DFT results

Ba3HfTi2O9 [P4/mmm] / GGA-PBEsol / E_f: -3.3 eV per atom
SnGe [#156] / r²SCAN / Hill-averaged shear modulus GH: 30.11 GPa / Hill Young's modulus EH: 75.82 GPa / elastic constant C11: 91.32 GPa / elastic constant C12: 34.95 GPa / elastic constant C13: 26.97 GPa / elastic constant C33: 112.5 GPa
GaInN2 [#156] / PBE0@PBE / calculated lowest direct band-gap energy E_dir: 1.999 eV; vs experiment: In0.5Ga0.5N (alloy, wurtzite, P63mc): band gap = 1.75 eV (film, 295 K, optical absorption)
HgCd2S3 [#44] / r²SCAN / average volume per atom: 26 Å³ per atom
HgSnSeTe [#25] / r²SCAN / average volume per atom: 29 Å³ per atom
Na4SiO4 [P-1], -3% uniaxial strain along [010] / GGA-PBEsol / calculated lowest direct band-gap energy E_dir: 3.220 eV
MnAu3B2C2 [P-6m2] / LDA / E_f: 1.0 eV per atom
Ga2La [#191] / PET-OMat-S (machine-learned potential) / average volume per atom: 24 Å³ per atom; vs experiment: volume = 23.72 Å³/atom (293 K, diffraction)